DFT results

When HfSnSe4 in P4/mmm is calculated with GGA-PBE, the D_calc is 6.734 g/cm^3, the mean distance to the closest neighbouring atom is 2.846 Å, the lattice constant a is 4.640 Å, the c-axis lattice parameter is 7.020 Å and the mean Sn-site bond distance (CN = 8) is 3.012 Å.

We ran PBE+D3(BJ) on Sc2Bi2Te3 in R-3m and found that its D_calc is 7.202 g/cm^3, its mean distance to the closest neighbouring atom is 2.973 Å, its lattice constant a is 3.875 Å, its c-axis lattice parameter is 47.38 Å and its average first-shell bond length around the Te site is 2.993 Å.

We ran GGA-PBE on MnPdGe in P-62m and found that its D_calc is 8.624 g/cm^3, its mean distance to the closest neighbouring atom is 2.576 Å, its lattice constant a is 7.012 Å, its c-axis lattice parameter is 3.174 Å and its mean Mn-site bond distance (CN = 11) is 2.788 Å. In experiments on it, a = 6.639, c = 3.577 Å (diffraction).

When SnReS4 in Imma is calculated with GGA-PBE, the D_calc is 5.187 g/cm^3, the mean distance to the closest neighbouring atom is 2.422 Å, the lattice constant a is 6.530 Å, the cell parameter along the b axis is 7.823 Å, the c-axis lattice parameter is 10.86 Å and the mean Re-site bond distance (CN = 6) is 2.394 Å.

We ran GGA-PBEsol on rock-salt NaI ((110) biaxial strain, ε = +2.4%) and found that its D_calc is 3.701 g/cm^3, its mean distance to the closest neighbouring atom is 3.207 Å, its shortest center-to-vertex distance in the Na coordination polyhedron is 3.207 Å, its longest center-to-vertex distance in the Na coordination polyhedron is 3.273 Å and its strain along the (110) plane normal is -1.774 %. Experiment gives NaI (Fm-3m) a density of 3.67 g/cm³ (undoped).

When Sr3Zr2S4Te3 in I4mm is calculated with GGA-PBE, the D_calc is 4.275 g/cm^3, the mean distance to the closest neighbouring atom is 2.723 Å, the lattice constant a is 5.014 Å, the c-axis lattice parameter is 29.55 Å and the average first-shell bond length around the Sr site is 3.472 Å.

We ran GGA-PBE on S in P3_221 and found that its D_calc is 1.566 g/cm^3, its mean distance to the closest neighbouring atom is 2.071 Å, its c-axis lattice parameter is 4.406 Å and its mean S-site bond distance (CN = 2) is 2.071 Å. Measurements on S (orthorhombic F, Fddd) find a density of 2.08 g/cm³ (298 K).

We ran GGA-PBEsol on LaPb2 in P6/mmm and found that its D_calc is 10.02 g/cm^3, its mean distance to the closest neighbouring atom is 3.286 Å, its lattice constant a is 5.447 Å, its c-axis lattice parameter is 3.569 Å and its mean Pb-site bond distance (CN = 3) is 3.145 Å.

When B2 TiRu in Pm-3m is calculated with GGA-PBE, the D_calc is 8.471 g/cm^3, the mean distance to the closest neighbouring atom is 2.667 Å, the lattice constant a is 3.079 Å and the mean Ru-site bond distance (CN = 8) is 2.667 Å. As measured, it has a = 3.06 Å.

When CoRu3Si8 in Pmmm is calculated with GGA-PBEsol, the D_calc is 5.795 g/cm^3, the mean distance to the closest neighbouring atom is 2.374 Å, the lattice constant a is 3.880 Å, the cell parameter along the b axis is 6.175 Å, the c-axis lattice parameter is 7.019 Å and the mean Ru-site bond distance (CN = 8) is 2.453 Å.

When CoZnSn8 in C222 is calculated with GGA-PBE, the D_calc is 7.276 g/cm^3, the mean distance to the closest neighbouring atom is 2.725 Å, the lattice constant a is 6.495 Å, the cell parameter along the b axis is 11.62 Å, the c-axis lattice parameter is 6.497 Å and the mean Co-site bond distance (CN = 8) is 2.708 Å.

We ran DFT-LDA on SnCd4S4Se in I-4m2 and found that its D_calc is 4.975 g/cm^3, its mean distance to the closest neighbouring atom is 2.533 Å, its lattice constant a is 4.147 Å, its c-axis lattice parameter is 30.11 Å and its mean Sn-site bond distance (CN = 4) is 2.738 Å.

When B2 AuLu is calculated with GGA-PBEsol (remark: doubtful), the D_calc is 14.79 g/cm^3.

We ran PBE+D3(BJ) on InBNP in P3m1 and found that its D_calc is 4.412 g/cm^3, its mean distance to the closest neighbouring atom is 1.986 Å, its lattice constant a is 3.362 Å, its c-axis lattice parameter is 6.559 Å and its mean In-site bond distance (CN = 3) is 2.029 Å.

We ran GGA-PBE on Ta5C2N3 in R-3m and found that its D_calc is 14.65 g/cm^3, its mean distance to the closest neighbouring atom is 2.202 Å, its lattice constant a is 3.130 Å, its c-axis lattice parameter is 38.89 Å and its mean Ta-site bond distance (CN = 6) is 2.225 Å.

We ran DFT-LDA on CoNiP2 in P4/mmm and found that its D_calc is 6.885 g/cm^3, its mean distance to the closest neighbouring atom is 2.401 Å, its lattice constant a is 2.792 Å, its c-axis lattice parameter is 5.555 Å and its mean P-site bond distance (CN = 14) is 2.574 Å.